Simulation summary

Compound, Symmetry, Case, Method, Calculated bandgap [eV], observed
MgZn2O3, No. 156, under biaxial strain of -0.75% in the (0001) plane, r²SCAN, 1.70, "MgZn2O3 (alloy, P63mc): band gap 3.99 eV (film, optical transmission)"
Sc4InN5, C2/m, -0.5% uniaxial strain along [010], PBE, 0.73, -
In2B2N3As, No. 25, -, optB88-vdW, 0.00, -
W2MoSi6, C222, +1% biaxial strain in the (001) plane, PBE, 0.00, -
Au2CuGe3, P-3m1, +0.75% biaxial strain in the (0001) plane, PBE, 0.00, -
AuPdSn2, No. 162, in the AuCuSn2 lattice, LDA, 0.00, -
Bi2Te3, No. 166, under biaxial strain of +1% in the (0001) plane, PBE+D3, 0.19, "unstrained Bi2Te3 (tetradymite-type, R-3m): band gap 0.13 eV (300 K)"
PtPdGeSi, No. 6, -2% [100] uniaxial strain, PBEsol, 0.00, -
Ca3SbN, No. 221, +1% [110] uniaxial strain, HSE06@PBE, 1.31, -
Sc4Ga3N7, No. 12, -, HSE06, 1.71, -
ordered Hf0.5Zr0.5O2, No. 115, "+1.6% strain along the [110] axis, no transverse cell relaxation", GW (G0W0 from PBE), 5.70, -
Li2PbNAs, P4/mmm, +1% biaxial strain in the (001) plane, LDA, 0.00, -
ordered Si0.5Sn0.5, No. 156, under biaxial strain of -1% in the (0001) plane, PBE, 0.25, -
smithsonite (ZnCO3), R-3c, -2% biaxial strain in the (10-10) plane, LDA, 3.47, -
hexagonal BN, -, "(0001) biaxial strain, ε∥ = +1%, ε⊥ = 0", r2SCAN+rVV10, 4.01, "unstrained BN (hexagonal, P63/mmc): band gap 6.4 eV (approximate)"
orthorhombic perovskite BaTiO3, -, "(010) biaxial strain, ε∥ = -4.5%, ε⊥ = 0", r²SCAN, 2.70, "unstrained BaTiO3 (tetragonal, P4mm): band gap 3.2 eV"
Ti3Nb2VN6, Amm2, "+3% biaxial strain in the (001) plane, other dimensions held", PBEsol, 0.00, -
MgLaLuO4, I4mm, at 6 GPa, HSE06@PBE, 4.61, -
Co3InSnS2, R-3m, -, HSE06, 0.93, -
InB7N8, No. 25, -, PBE+D3(BJ), 0.00, -
PbCaSb4O12, No. 162, -, HSE06@PBE, 3.63, -
Y4Sb2S3, P-43m, -, HSE06, 0.55, -
KInTe2, No. 140, in the TlInTe2 lattice, GLLB-SC, 1.67, -
Ti3Ta3C4Si2, No. 156, under biaxial strain of +1.6% in the (0001) plane, PBEsol, 0.00, -